Simulation summary

Experiment gives unstrained CuAgS (Pmc21) a volume of 17.63 Å³/atom (120 K, diffraction). Calculations on CuAgS (space group Pnma) (+0.5% [010] uniaxial strain) with PET-OMAD-S+D3(BJ) (machine-learned potential) (remark: doubtful: it relaxed to a cell whose proportions differ from the given one's by over 8%) yield a volume of 15.6 Å³ per atom.
With PET-OMat-S (machine-learned potential), we obtain for cubic perovskite TiPbO3 a lowest optical phonon at the zone centre (negative if imaginary) of -191.0 cm⁻¹.